Computed values

Compound & Space group & System & Functional & Remark & Mean atomic volume [Å³ per atom] & lab value \\
\hline
W₃MoO₁₂ & Pmm2, #25 & - & SevenNet-l3i5 (machine-learned potential) & - & 14.5 & - \\
Co₈Pt & I4/mmm, #139 & - & r2SCAN+rVV10 & - & 11.3 & - \\
KZn4As3 & P4/mmm & - & DFT (PBEsol) & - & 21.1 & - \\
Ba₂Sc₂O₅ & C2/m, #12 & - & r2SCAN meta-GGA & - & 16.6 & - \\
Rh₅Cu₂ & Immm, #71 & +2.4% uniaxial strain along [001] & r2SCAN meta-GGA & - & 13.3 & - \\
Ru₂CuAl₄ & R3̄m, #166 & - & r2SCAN meta-GGA & - & 14.2 & - \\
Ga₈Si₃GeO₄ & C2, #5 & - & PET-MAD-S 1.6 (machine-learned potential) & - & 16.7 & - \\
LiLuNiSi & F4̄3m, #216 & - & B3LYP & - & 14.7 & - \\
2H-niobium diselenide & P6₃/mmc, #194 & - & GFN1-xTB (tight binding) & doubtful: a label or description may not fit the structure that was computed & 17.8 & volume = 21.44 Å³/atom (diffraction) \\
Li3TaO4 & Pmn21 & - & HSE06 hybrid DFT & - & 11.3 & Li3TaO4 (C2/c): volume = 9.39 Å³/atom (diffraction) \\
C₂₀H₈S₂ & P2₁/c, #14 & at 1.5 GPa & r2SCAN+D3(BJ)-ATM & - & 9.7 & C20H8S2 (P21/c) at ambient pressure: volume = 10.75 Å³/atom (173 K, diffraction) \\
KAsS₃ & Immm, #71 & - & DFT-LDA & - & 23.8 & - \\